{"compound": "cubic perovskite BaMoO3", "space_group": "Pm-3m", "method": "r²SCAN", "lattice constant a [Å]": 4.042, "measured": "a = 4.04 Å (cubic perovskite)"}
{"compound": "CsCdBr3", "space_group": "P63/mmc", "method": "GGA-PBE", "lattice constant a [Å]": 7.894, "lattice constant c [Å]": 6.920, "density [g/cm³]": 4.313, "mean distance to the nearest neighbour [Å]": 3.046, "shortest distance between two atoms [Å]": 2.820, "measured": "a = 7.681, c = 6.726 Å (hexagonal), density = 4.77 g/cm³ (hexagonal)"}
{"compound": "Mg2SnGeO6", "space_group": "R3", "system": "Bi substituting for Ge, 1 in 4", "method": "GGA-PBEsol", "lattice constant a [Å]": 5.206, "lattice constant c [Å]": 14.00, "mean distance from the doped site to its 6 nearest neighbours [Å]": 2.212, "change in volume per atom [%]": 4.031}
{"compound": "CoNiF4", "space_group": "Cmmm, no. 65", "method": "GGA-PBE", "lattice constant a [Å]": 6.688, "lattice constant b [Å]": 6.694, "lattice constant c [Å]": 3.152}
{"compound": "2H-moly disulfide", "space_group": "P63/mmc, no. 194", "system": "bismuth on the molybdenum site, 1 out of 8", "method": "PBE+D3(BJ)", "lattice constant a [Å]": 3.254, "lattice constant c [Å]": 11.87, "mean distance from the doped site to its 6 nearest neighbours [Å]": 2.619, "change in volume per atom [%]": 5.077}
{"compound": "Pt8Ge3Si5", "space_group": "Cm, no. 8", "system": "arsenic on the silicon site (next to 6 Pt and 2 Si), 6.67% As-doped", "method": "r²SCAN", "lattice constant a [Å]": 11.40, "lattice constant b [Å]": 7.318, "lattice constant c [Å]": 8.297, "mean distance from the doped site to its 8 nearest neighbours [Å]": 2.696, "change in volume per atom [%]": 0.761}
{"compound": "NbTi3Si4", "space_group": "Pmmm, no. 47", "system": "(001) biaxial strain ε_∥ = +1%, ordered-cell indexing", "method": "GGA-PBEsol", "lattice constant a [Å]": 3.584, "lattice constant b [Å]": 4.355, "lattice constant c [Å]": 7.492}
{"compound": "SrSiN2", "space_group": "P21/c, no. 14", "method": "GGA-PBEsol", "lattice constant a [Å]": 5.928, "lattice constant b [Å]": 7.250, "lattice constant c [Å]": 5.508, "density [g/cm³]": 4.376, "mean distance to the nearest neighbour [Å]": 1.940, "β of the conventional cell [°]": 112.8, "measured": "a = 5.975, b = 7.283, c = 5.497 Å (150 K, X-ray diffraction, on the paper's own axes)"}
{"compound": "potassium orthotungstate", "space_group": "C2/m, no. 12", "method": "r²SCAN", "lattice constant a [Å]": 12.40, "lattice constant b [Å]": 6.094, "lattice constant c [Å]": 7.540, "density [g/cm³]": 4.220, "mean distance to the nearest neighbour [Å]": 2.043, "β of the conventional cell [°]": 115.7, "measured": "a = 12.39, b = 6.105, c = 7.56 Å (crystal structure determination, on the paper's own axes), density = 4.208 g/cm³ (monoclinic)"}
{"compound": "Cu6PAs", "space_group": "P4/mmm, no. 123", "method": "GGA-PBEsol", "lattice constant a [Å]": 3.647, "lattice constant c [Å]": 7.267}
{"compound": "TaMoC2", "space_group": "P-6m2, no. 187", "method": "r²SCAN", "lattice constant a [Å]": 2.976, "lattice constant c [Å]": 5.700}
{"compound": "L12 Fe3Ga", "method": "GGA-PBEsol", "lattice constant a [Å]": 3.598, "density [g/cm³]": 8.456, "mean distance to the nearest neighbour [Å]": 2.544, "shortest distance between two atoms [Å]": 2.544, "measured": "a = 3.679 Å (diffraction)"}
{"compound": "Pt4Ni4Ge3Si5", "space_group": "Pm", "system": "Cu substituting for Ni (next to 4 Pt and 6 Si), 1 in 8", "method": "GGA-PBEsol", "lattice constant a [Å]": 5.393, "lattice constant b [Å]": 3.515, "lattice constant c [Å]": 11.79, "mean distance from the doped site to its 10 nearest neighbours [Å]": 2.593, "change in volume per atom [%]": 0.670}
{"compound": "LiAg3O2", "space_group": "R-3m, no. 166", "method": "GGA-PBE", "lattice constant a [Å]": 6.689, "lattice constant c [Å]": 7.773, "density [g/cm³]": 5.996, "mean distance to the nearest neighbour [Å]": 1.943, "mean distance from Li to its 2 nearest neighbours [Å]": 1.798, "measured": "LiAg3O2 (Ibam): density = 7.04 g/cm³"}
{"compound": "Ru2Co3Si5", "space_group": "P4/mmm", "system": "Ni substituting for Co (14-fold site), 1 in 12", "method": "GGA-PBEsol", "lattice constant a [Å]": 2.869, "lattice constant c [Å]": 13.64, "mean distance from the doped site to its 14 nearest neighbours [Å]": 2.584, "change in volume per atom [%]": 0.236}
{"compound": "GeSn5N8", "space_group": "F-43m, no. 216", "system": "antimony on the tin site (4-fold site), 5% Sb-doped", "method": "r²SCAN", "lattice constant a [Å]": 8.937, "mean distance from the doped site to its 4 nearest neighbours [Å]": 2.024, "change in volume per atom [%]": 0.664}
{"compound": "D023 ZrAl3", "space_group": "I4/mmm", "method": "r²SCAN", "lattice constant a [Å]": 3.998, "lattice constant c [Å]": 17.21, "measured": "a = 4.01, c = 17.29 Å (ZrAl3 type (D0_23))"}
{"compound": "CaHg", "space_group": "Cmmm, no. 65", "system": "indium on the mercury site, biaxial ε_∥ = +1% on (110), doping level 1/16", "method": "GGA-PBEsol", "lattice constant a [Å]": 5.239, "lattice constant b [Å]": 5.312, "lattice constant c [Å]": 3.756, "mean distance from the doped site to its 8 nearest neighbours [Å]": 3.277, "change in volume per atom [%]": 0.210}
{"compound": "Tl4InNbS6", "space_group": "Cm, no. 8", "system": "phosphorus on the sulfur site (site 1 of 6), 8.33% P-doped", "method": "rev-vdW-DF2", "lattice constant a [Å]": 21.49, "lattice constant b [Å]": 3.988, "lattice constant c [Å]": 7.374, "mean distance from the doped site to its nearest neighbour [Å]": 2.353, "change in volume per atom [%]": -0.641}
{"compound": "CsFeS2", "space_group": "Imm2, no. 44", "method": "r²SCAN", "lattice constant a [Å]": 7.198, "lattice constant b [Å]": 12.06, "lattice constant c [Å]": 5.462}
{"compound": "chalcopyrite MgSnAs2", "space_group": "I-42d", "system": "Ga substituting for Mg, 1 in 8", "method": "r²SCAN", "lattice constant a [Å]": 6.123, "lattice constant c [Å]": 11.77, "mean distance from the doped site to its 4 nearest neighbours [Å]": 2.497, "change in volume per atom [%]": -0.233}
{"compound": "B3P2As", "space_group": "Imm2, no. 44", "system": "tin on the arsenic site, 1 out of 5", "method": "r²SCAN", "lattice constant a [Å]": 3.271, "lattice constant b [Å]": 9.841, "lattice constant c [Å]": 4.662, "mean distance from the doped site to its 4 nearest neighbours [Å]": 2.210, "change in volume per atom [%]": 1.784}
{"compound": "GeSi3O8", "space_group": "Pmmm", "method": "GGA-PBEsol", "lattice constant a [Å]": 2.734, "lattice constant b [Å]": 6.004, "lattice constant c [Å]": 6.032}
{"compound": "K2TaNbO6", "space_group": "Amm2", "method": "r²SCAN", "lattice constant a [Å]": 3.986, "lattice constant b [Å]": 7.974, "lattice constant c [Å]": 8.088}